## 3C-silicon carbide
HSE06@PBE results
computed band gap: 2.27 eV
experiment: band gap = 2.3 eV (3C, indirect)

## NiTiGe half-Heusler
DFT (PBEsol) results
remark: without LO-TO splitting
highest zone-center phonon: 289 cm-1

## lithium arsenide (Li3As) (#194)
PBEsol+SOC results
electron effective mass: 0.28 m_e

## In2PN (#115)
PET-OMAD-S (machine-learned potential) results
bulk modulus: 91 GPa

## NaCl-type scandium antimonide
LDA (VWN) results
density of states within about 0.2 eV of the Fermi level: 0.185 states/eV per atom
mean Fermi velocity: 6.844 10⁵ m/s

## lithium barium fluoride (LiBaF3) (#221), under uniaxial strain of +2% in the [001] direction
GW (G0W0@PBE) results
computed band gap: 9.73 eV
experiment: unstrained LiBaF3 (Pm-3m): band gap = 9.8 eV

## LiC (#71), at 4 GPa
DFT (PBEsol) results
remark: without LO-TO splitting
highest zone-center phonon: 1904 cm-1
experiment: LiC (Immm) at ambient pressure: highest zone-centre phonon = 1872 cm⁻¹ (powder, Raman at room temperature)

## rhombohedral YOF (R-3m)
DFT (PBEsol) results
volume: 12.8 Å³/atom
experiment: volume = 13.10 Å³/atom (diffraction)